DFT results

- Cd4OF6 in P42/nmc: HSE06 lattice parameter a 7.540 angstrom, cell length c 5.443 angstrom [experiment: a = 7.499, c = 5.406 Å (293 K, diffraction)]
- HfS2Se2Sn in C2/m, No. 12, point defect Sb_{Sn} (next to 4 S and 2 Se), 1 out of 4: r²SCAN+D3(BJ) lattice parameter a 25.18 angstrom, cell length b 3.733 angstrom, cell length c 6.436 angstrom, avg. dopant–NN distance (6 neighbors) 2.674 angstrom, relative change in volume per atom 0.605 %
- Pb4S3Se in P-1, As substituting for Se, 1 in 4: PBEsol lattice parameter a 4.190 angstrom, cell length b 9.392 angstrom, cell length c 11.11 angstrom, avg. dopant–NN distance (6 neighbors) 2.941 angstrom, relative change in volume per atom -1.096 %
- AlAs3In2 in P63mc, No. 186: r²SCAN lattice parameter a 4.204 angstrom, cell length c 20.79 angstrom
- GeN8Si3Sn2 in C2/m, No. 12, point defect Sb_{Si} (6-fold site), 1 out of 6: r²SCAN lattice parameter a 10.22 angstrom, cell length b 5.970 angstrom, cell length c 5.912 angstrom, avg. dopant–NN distance (6 neighbors) 2.149 angstrom, relative change in volume per atom 4.539 %
- As6BaSr8 in R-3, No. 148, point defect Sb_{As}, 16.7% Sb-doped: PBEsol lattice parameter a 9.160 angstrom, cell length c 20.50 angstrom, avg. dopant–NN distance (8 neighbors) 3.363 angstrom, relative change in volume per atom 3.120 %
- GeInTe3 in P21/m, No. 11: PBEsol lattice parameter a 5.588 angstrom, cell length b 4.246 angstrom, cell length c 12.63 angstrom, ρ 6.338 g/cm^3, mean distance to the closest neighbouring atom 2.800 angstrom, cell angle beta (conventional cell) 94.11 deg
- Cl2I4Rb2Zr in C2/m, No. 12: HSE06 lattice parameter a 13.21 angstrom, cell length b 8.273 angstrom, cell length c 6.750 angstrom